Li2 Mn1 Se4 Sn1 (I-4, no. 82), +1.5% biaxial strain parallel to (110) | GGA-PBEsol | directionally averaged hole effective mass (harmonic mean): 1.175 m₀ | max. atomic spin moment m_s: 4.131 Bohr magnetons | ΔE vs. the undeformed cell: 1.709 meV/atom | mean in-plane normal stress in the tension-positive convention: 0.791 GPa
HfZrTi2N4 (R3m), at 9 GPa | r²SCAN | DOS near E_F (about ±0.2 eV): 0.323 states/eV per atom
FeIr2Co (Pmmn) | LDA | DOS near E_F (about ±0.2 eV): 1.347 states/eV per atom | electron spin polarization in an energy window around E_F: 25.38 % | max. atomic spin moment m_s: 1.739 Bohr magnetons
Ge2 Ir1 Mn2 Sc3 Sn1 (Amm2, no. 38), [010] axis strained uniaxially by +3% | r²SCAN | net magnetization: 0.78 Bohr magnetons per atom
Ge1 Mn1 Ni1 (P6_3/mmc, no. 194) | LDA | calculated E_g: 0.00 eV
Cu7 Tl1 (Fm-3m, no. 225) | GFN1-xTB (tight binding) (remark: without LO-TO splitting) | top zone-centre optical mode: 151 cm-1
Rh3 Ti5 (P4/mmm, no. 123) | SCAN (remark: doubtful: it includes the strain energy of another functional's geometry) | formation energy: -0.76 eV/atom
K6 O1 Se2 (P-3m1, no. 164), +3% [1-100]/[0001] shear strain | DSH | lowest photon energy hν with α ≥ 10 μm⁻¹: 4.688 eV | optical reflectivity at a wavelength of 589 nm: 8.232 % | index of refraction n for 589 nm light: 1.805 | k (589 nm): 0.000 | index of refraction n for 193 nm light: 2.574 | k (193 nm): 0.514
manganese germanium nitride (P6_3/mmc, no. 194) | r²SCAN | ρ: 6.030 g/cc | mean nearest-neighbor separation: 1.913 Å | cell parameter a: 2.911 Å | lattice parameter c: 11.67 Å | average nearest-neighbor distance at the 2-coordinate Ge site: 1.895 Å [experiment: MnGeN2 (MgGeN2 type, orthorhombic, Pna21): density 5.388 g/cm³ (calculated from unit cell)]
Al4B3P3As4 (R3m), -0.75% uniaxial strain along [0001] | GGA-PBEsol | directionally averaged hole effective mass (harmonic mean): 0.277 m₀ | ΔE vs. the undeformed cell: 0.674 meV/atom | uniaxial stress (tension positive): -1.594 GPa
C2H8FN4O4P (Cc, no. 9), [001] axis strained uniaxially by -1.5% | HSE06+D3 | cell parameter a: 6.577 Å | unit-cell edge length b: 6.997 Å | lattice parameter c: 16.09 Å | ρ: 1.827 g/cc | mean nearest-neighbor separation: 1.151 Å | smallest first-neighbour distance of fluorine: 1.572 Å [experiment: C2H8FN4O4P (Cc): a = 6.657, b = 6.995, c = 16.288 Å (single crystal, 119.8 K, single-crystal X-ray diffraction, on the paper's own axes)]
Cr1 I6 Li1 Rb2 (P-3m1, no. 164), -0.75% biaxial strain parallel to (0001) | MS0 | net magnetization: 0.30 Bohr magnetons per atom
S3 Sn2 Te1 (P3m1, no. 156), [1-100] axis strained uniaxially by +1.5% | rev-vdW-DF2 | V/N: 25.3 Å3/atom
Fe3 Ni1 Pd2 (Imma, no. 74) | PET-OMat-S (machine-learned potential) | lowest optical phonon frequency at Γ (imaginary shown as negative): 100.8 cm-1
Ba1 Fe4 O7 (P6_3/m, no. 176), ε = +2.25% along [1-100], all other strain components zero | HSE12 (remark: not the ground state) | max. atomic spin moment m_s: 4.259 Bohr magnetons
CH7N7O4 (Pc, no. 7), at 3 GPa | r²SCAN+D3(BJ) | V/N: 7.9 Å3/atom [experiment: CH7N7O4 (Pc) at ambient pressure: volume 9.59 Å³/atom (293 K, diffraction)]
In1 Ni6 O8 (Fm-3m, no. 225) | MACE-MPA-0 (machine-learned potential) | V/N: 13.2 Å3/atom
FrCsPtH2 (I4mm) | HSE06 | calculated E_g: 2.14 eV
Cd2 S1 Sn2 Te3 (Pmmm, no. 47) | r²SCAN | formation energy: -0.36 eV/atom
Cd2 S3 Te1 Zn2 (R3m, no. 160) | Stillinger-Weber (force field) | second-order elastic constant C44: 26.23 GPa | Poisson's ratio (Voigt–Reuss–Hill average): 0.327 | polycrystalline P-wave velocity: 5.067 km s⁻¹ | polycrystalline shear wave velocity: 2.568 km s⁻¹ | Debye temperature from elastic constants: 297.0 K
Ti6O (P-31c), +3.6% biaxial strain in the (10-10) plane, other dimensions held | r²SCAN | mean nearest-neighbor separation: 2.131 Å | smallest first-neighbour distance of titanium: 2.125 Å | d_max from Ti to its first coordination shell: 2.141 Å
O4 Ta1 Ti1 (P2_1/c, no. 14) | GGA-PBEsol | net magnetization: 0.16 Bohr magnetons per atom
Cu2 Ge1 (P4/nmm, no. 129) | WC | DOS near E_F (about ±0.2 eV): 0.337 states/eV per atom
Mo1 Pt2 W1 (Cmmm, no. 65) | SevenNet-l3i5 (machine-learned potential) (remark: without LO-TO splitting) | top zone-centre optical mode: 215 cm-1